Computed values

DFT-PBEsol predicts that rhombohedral GeSiCSn [#160] has a lattice constant a of 3.728 Å, a lattice constant c of 18.39 Å, a density of 5.209 g/cm³, a mean distance to the nearest neighbour of 2.097 Å and a shortest distance between two atoms of 1.893 Å. DFT-PBE gives a Nb dopant on a Hf site in tetragonal HfO₂ [#137] (1 in 8) a lattice constant a of 3.589 Å, a lattice constant c of 5.204 Å, a mean distance from the doped site to its 4 nearest neighbours of 2.014 Å and a change in volume per atom of -0.495 %. DFT-PBE predicts that monoclinic GeSi₃O₈ [#12] has a lattice constant a of 8.575 Å, a lattice constant b of 5.499 Å and a lattice constant c of 4.299 Å. DFT-PBE gives rhombohedral Hf₅C₂N₃ [#166] a lattice constant a of 3.243 Å and a lattice constant c of 39.65 Å. rev-vdW-DF2 predicts that PdTe2 [Pa-3] has a lattice constant a of 6.650 Å. DFT-PBEsol predicts that orthorhombic Ga₅AlAsSb₅ [#25] has a lattice constant a of 4.282 Å, a lattice constant b of 4.284 Å and a lattice constant c of 18.05 Å. PBE+D3(BJ) gives monoclinic Pt₅SSe₅Te₄ [#8] a lattice constant a of 33.45 Å, a lattice constant b of 3.873 Å, a lattice constant c of 4.938 Å and a β of the conventional cell of 90.19 °. PBE+D3(BJ) gives a Ti dopant on a Sb site (6-fold site) in orthorhombic Sb₂Se₃ [#62] (12.5% Ti) a lattice constant a of 11.43 Å, a lattice constant b of 3.940 Å, a lattice constant c of 11.08 Å, a mean distance from the doped site to its 6 nearest neighbours of 2.692 Å and a change in volume per atom of -5.370 %. DFT-PBEsol gives rhombohedral K₄SeTe [#166] a lattice constant a of 5.539 Å and a lattice constant c of 27.12 Å. DFT (LDA) predicts that cubic MnS [#225] has a lattice constant a of 4.796 Å, a density of 5.237 g/cm³, a mean distance to the nearest neighbour of 2.398 Å and a shortest distance between two atoms of 2.398 Å. Measurements on MnS (cubic) find a density of 3.99 g/cm³ (298 K). DFT-PBE predicts that MnP-type NiSi [#62] has a lattice constant a of 5.190 Å, a lattice constant b of 3.359 Å, a lattice constant c of 5.625 Å, a density of 5.878 g/cm³, a mean distance to the nearest neighbour of 2.289 Å and a shortest distance between two atoms of 2.289 Å. As measured, NiSi (Pnma) has a = 5.15, b = 3.35, c = 5.6 Å (powder, X-ray diffraction, on the paper's own axes) and a density of 5.92 g/cm³. DFT-r2SCAN gives tetragonal ThIr₂Si₂ [#129] a lattice constant a of 4.177 Å and a lattice constant c of 9.931 Å. DFT-r2SCAN gives SnSi3 [C2] a lattice constant a of 9.749 Å, a lattice constant b of 7.006 Å and a lattice constant c of 6.933 Å. DFT-PBE gives an As dopant on a Se site (site 1 of 4) in triclinic Ga₂Se₂S [#1] (25% As) a lattice constant a of 6.699 Å, a lattice constant b of 6.571 Å, a lattice constant c of 6.649 Å, a mean distance from the doped site to its 3 nearest neighbours of 2.488 Å and a change in volume per atom of -2.424 %. DFT-PBE predicts that a freestanding sheet of FeSe has a lattice constant a of 3.677 Å, a mean distance to the nearest neighbour of 2.304 Å, a height between the outermost atoms of 2.777 Å and a mean distance from Se to its 4 nearest neighbours of 2.304 Å. DFT-PBEsol gives trirutile-type MgTa₂O₆ a lattice constant a of 4.733 Å, a lattice constant c of 9.187 Å, a density of 7.780 g/cm³, a mean distance to the nearest neighbour of 1.992 Å and a shortest distance between two atoms of 1.976 Å. In the lab, it shows a = 4.713, c = 9.187 Å (trirutile).